First-principles data

According to DFT (LDA), ordered PbSe$_{0.5}$Te$_{0.5}$ in Pmmn, no. 59 has a calculated smallest direct gap of 0.354 eV. Experiment gives PbSe0.5Te0.5 (alloy, Fm-3m) a band gap of 0.3 eV (300 K, optical gap).
At the DD-r2SCANH level, beta-GaS in P63/mmc (+1.5% uniaxial strain along [0001]) shows a calculated smallest direct gap of 3.264 eV. As measured, unstrained GaS (P63/mmc) has a smallest direct gap of 2.79 eV (powder, diffuse reflectance).
At the DD-r2SCANH+SOC level, Rb$_2$ZrCl$_2$I$_4$ in C2/m, no. 12 (+1.5% (001) biaxial strain, out-of-plane dimension fixed) shows a calculated smallest direct gap of 4.133 eV.
According to CAM-B3LYP, Li$_2$Sr$_2$PAs in P$\bar{6}$m2, no. 187 has a calculated smallest direct gap of 4.712 eV.
According to r2SCAN+D3(BJ)-ATM, Sr$_2$Y$_2$AgAuSe$_2$Te$_4$ in Amm2, no. 38 has a calculated smallest direct gap of 1.375 eV.
At the hybrid DFT (HSE06) level, scheelite-type YVO$_4$ in I4$_1$/a, no. 88 shows a calculated smallest direct gap of 4.533 eV. Measurements on YVO4 (zircon, I41/amd) find a band gap of 3.8 eV (single crystal, optical absorption and reflectance).
According to HISS+SOC, tellurantimony (Sb$_2$Te$_3$) (remark: doubtful: the gap is so narrow that the bands may be crossed or inverted) has a calculated smallest direct gap of 0.015 eV.
At the hybrid DFT (HSE06) level, In$_5$AlAs$_2$Sb$_4$ in P3m1, no. 156 (fixed Ga$_5$AlAs$_2$Sb$_4$ cell) shows a calculated smallest direct gap of 0.675 eV.
At the B3PW91 level, BeHg2ZnTe4 in R3m shows a calculated smallest direct gap of 1.098 eV.
At the HISS+SOC level, chalcopyrite AgAlTe$_2$ shows a calculated smallest direct gap of 2.247 eV. In the lab, it shows a band gap of 2.35 eV (chalcopyrite).
At the HSEsol level, CsAgCdTe$_2$ (cesium silver cadmium telluride) in I$\bar{4}$m2, no. 119 shows a calculated smallest direct gap of 1.684 eV.
At the PBEsol0 level, α-SnSe in Pnma (+1.6% uniaxial strain along [100], other dimensions held) shows a calculated smallest direct gap of 1.974 eV. In experiments on unstrained SnSe (orthorhombic layered Pmcn, Pnma), the smallest direct gap is 1.05 eV (300 K, polarised white-light reflection/transmission).
According to hybrid DFT (HSE06), ordered Mg$_{0.5}$Zn$_{0.5}$O in P$\bar{6}$m2, no. 187 has a calculated smallest direct gap of 3.649 eV. As measured, Mg0.5Zn0.5O (alloy, P63mc) has a band gap of 4.5 eV (film).
At the DFT-PBEsol level, half-Heusler TiIrSb in F-43m (+2.4% uniaxial strain along [110], other dimensions held) shows a calculated smallest direct gap of 1.598 eV. In the lab, unstrained TiIrSb (F-43m) shows a smallest direct gap of 2.4 eV (powder, diffuse reflectance).
At the r2SCAN+D3(BJ) level, Ruddlesden-Popper Ba$_2$ZrO$_4$ (P = 6 GPa) shows a calculated smallest direct gap of 3.806 eV.
At the hybrid DFT (HSE06) level, RbLiCdO2 in C2/m (+2% biaxial strain in the (001) plane) shows a calculated smallest direct gap of 2.622 eV.